DFT results

lead tantalum tin oxide Pb2TaSnO6 (space group P4/mmm) | MACE-MPA-0 (machine-learned potential) | formation energy: -1.87 eV per atom
intermetallic NbNi9Zn2 (space group P4/mmm) | DFT-PBEsol | formation energy: -0.22 eV per atom
indium tungsten oxide InWO2 (space group R-3m) | DFT (LDA) (remark: doubtful: it includes the strain energy of another functional's geometry) | formation energy: -1.42 eV per atom
intermetallic Co2Mn (space group I4/mcm) | DFT-PBE (remark: doubtful: it includes the strain energy of another functional's geometry) | formation energy: 0.30 eV per atom
ZnAl2SiO6 (space group P4/mmm) | DFT-r2SCAN | formation energy: -1.37 eV per atom
InGaNSb (space group Pm) | PET-OMat-S (machine-learned potential) | formation energy: 0.08 eV per atom
yttrium scandium gallium nitride Y3ScGa2N6 (space group Pmmm) | DFT-r2SCAN | formation energy: -1.24 eV per atom
thallium gallium aluminum arsenide TlGa3AlAs5 (space group R3m) | SCAN (remark: doubtful: it includes the strain energy of another functional's geometry) | formation energy: -0.29 eV per atom
LiVPO5 (space group Aem2) | PBE+U | formation energy: -2.64 eV per atom
aluminum monoxycarbide (Al2CO) (space group P-6m2) | DFT-PBE | formation energy: -1.21 eV per atom
ordered WS1.5Se0.5 (space group P3m1) | PBE+D3(BJ) | formation energy: -0.86 eV per atom
spinel silicon nitride | MACE-MPA-0 (machine-learned potential) | formation energy: -1.02 eV per atom; vs measured: formation enthalpy -776 kJ/mol (powder, oxide melt drop solution calorimetry)
cristobalite-type boron arsenate | PBE+D3 (remark: doubtful: it includes the strain energy of another functional's geometry) | formation energy: -1.67 eV per atom
intermetallic RuFe (space group R-3m) | DFT-PBEsol (remark: not the ground state) | formation energy: 0.17 eV per atom
tin platinum selenide SnPt2Se6 (space group P-3m1) | optB88-vdW (remark: doubtful: it includes the strain energy of another functional's geometry) | formation energy: -0.30 eV per atom
hafnium zirconium titanium nitride HfZrTiN3 (space group P-3m1), 0% unlike-species pairs, P-3m1 ordering | DFT-r2SCAN (remark: doubtful: it includes the strain energy of another functional's geometry) | formation energy: -1.95 eV per atom
Pt4Ni4Ge3V5 (space group Pm) | MACE-MPA-0 (machine-learned potential) | formation energy: -0.32 eV per atom
Nb3Ga2 (space group P4/mbm) | PET-MAD-S 1.6 (machine-learned potential) | formation energy: -0.45 eV per atom
lithium tantalum arsenide Li7TaAs4 (space group C2/c) | DFT-r2SCAN | formation energy: -0.84 eV per atom
Ti4CN2 (space group I4/mmm) | PET-MAD-S 1.6 (machine-learned potential) | formation energy: -1.56 eV per atom
intermetallic Fe2PtNi (space group R-3m) | DFT (LDA) (remark: doubtful: it includes the strain energy of another functional's geometry) | formation energy: 0.05 eV per atom
actinium silicide Ac3Si (space group P63/mmc) | LAK (remark: doubtful: it includes the strain energy of another functional's geometry) | formation energy: 0.03 eV per atom
CuAsCl4 (space group C2/m) | DFT (LDA) | formation energy: -0.71 eV per atom
sodium strontium vanadium oxide NaSr3VO6 (space group R-3c) | PBE+U | formation energy: -2.83 eV per atom
Zr6CN3 (space group R3) | DFT-PBE | formation energy: -1.26 eV per atom
Ba2LaRuO6 (space group R-3) | DFT-PBEsol | formation energy: -2.46 eV per atom
CPb3 (space group Pm) | PET-OMAD-S (machine-learned potential) | formation energy: 0.68 eV per atom
W4Se5Te3 (space group Cm) | rVV10 (remark: doubtful: it includes the strain energy of another functional's geometry) | formation energy: -0.21 eV per atom
Sr2CuWS6 (space group Fm-3m) | PET-OMat-S (machine-learned potential) | formation energy: -0.82 eV per atom
MgCu2-type LuAl2 | PW91 | formation energy: -0.50 eV per atom
ordered CsNiCl1.5I1.5 (space group Cm), magnetic ordering: ferromagnetic | DFT-PBEsol (remark: doubtful: it includes the strain energy of another functional's geometry) | formation energy: -1.03 eV per atom
lead indium niobate (Pb2InNbO6) (space group Amm2) | DFT-r2SCAN | formation energy: -2.00 eV per atom